Computed values

According to r2SCAN shifted to the HSE06 gap + spin-orbit coupling, Ca3SrTe4 (Cmmm) has a refractive index for 589 nm light polarised parallel to the a-axis of 2.60, a refractive index at 589 nm for light polarized along b of 2.59 and a n_c(589 nm) of 2.59. At the DFT (r2SCAN) level, CuGa2MgRh4 (P4/mmm) shows an electric field gradient V_zz at Cu of 0.38 ×10²¹ V/m², an electric field gradient asymmetry η at the copper nucleus of 0.00, a size of the Cu NMR quadrupolar coupling C_Q of 2.04 MHz and a position of the highest-frequency peak in the copper NQR spectrum of 1.02 MHz. According to DFT (r2SCAN), lanthanum oxytelluride (P63/mmc) has a mean atomic volume of 22.7 Å3/atom. Measurements on La2O2Te (I4/mmm) find a volume of 22.26 Å³/atom (diffraction). At the hybrid DFT (HSE06) level, Li3MnN3Sr (R-3) shows a computed smallest direct gap of 2.67 eV. Experiment gives it a band gap of 1.11 eV (powder, diffuse reflectance).